Within PBE0@PBE, InAl3B2N6 (space group Cm) is found to have a theoretical minimum direct energy gap of 3.062 eV.
Within PBE+D3(BJ), Ga3LuO6 (space group Cm) (-1.2% biaxial strain in the (010) plane) is found to have a theoretical minimum direct energy gap of 2.120 eV.
Within HSE06@PBE, Ta2AgLiO6 (space group R3) is found to have a theoretical minimum direct energy gap of 4.317 eV.
Within optB88-vdW, AgCuAu2Na12O8 (space group Amm2) is found to have a theoretical minimum direct energy gap of 1.489 eV.
Within HSE06@PBE, a free-standing 2D crystal of WSeTe (+2.4% biaxial strain in its plane) is found to have a theoretical minimum direct energy gap of 1.463 eV.
BiAgSe2 (space group P3m1) was studied in GW (G0W0 from PBE), where its theoretical minimum direct energy gap equals 1.624 eV.
Within DFT-PBEsol, Ga4SeS3 (space group Pm) is found to have a theoretical minimum direct energy gap of 1.942 eV.
Within DFT (LDA), TaAlCa2O6 (space group I4/m) (-3% uniaxial strain along [100]) is found to have a theoretical minimum direct energy gap of 3.880 eV.
ordered AlP0.25As0.5Sb0.25 (space group R3m) was studied in DFT-PBEsol, where its theoretical minimum direct energy gap equals 0.750 eV.
Within DFT-HSE06, ordered Sn0.25Si0.25Ge0.5 (space group P3m1) (+2.4% uniaxial strain along [1-100]) (remark: doubtful: the step to a band edge, which was taken from another method's bands, may not hold here) is found to have a theoretical minimum direct energy gap of 0.241 eV.
TiSiO4 (space group Cmmm) was studied in TPSS, where its theoretical minimum direct energy gap equals 1.087 eV.
Experimentally, BP (F-43m) has a smallest direct gap of 4.25 eV (film, photo- and electroreflectance). wurtzite BP (+1% biaxial strain in the (0001) plane) was studied in DFT-r2SCAN, where its theoretical minimum direct energy gap equals 2.873 eV.
Within DFT (LDA), ScIn2GaO6 (space group R3) (+2% biaxial strain in the (0001) plane, other dimensions held) is found to have a theoretical minimum direct energy gap of 1.982 eV.
Within rVV10, Cs2Se (space group P63/mmc) is found to have a theoretical minimum direct energy gap of 1.815 eV.
Hf4Sr2PbBaO12 (space group I4/mmm) (at 5 GPa) was studied in PBE0@PBE, where its theoretical minimum direct energy gap equals 5.984 eV.
Measurements on unstrained SrCl2 (Fm-3m) find a band gap of 7.5 eV (Cl K and L2). Within HSE06+D3(BJ)-ATM, fluorite-type SrCl2 (space group Fm-3m) (+2% biaxial strain in the (001) plane, other dimensions held) is found to have a theoretical minimum direct energy gap of 6.740 eV.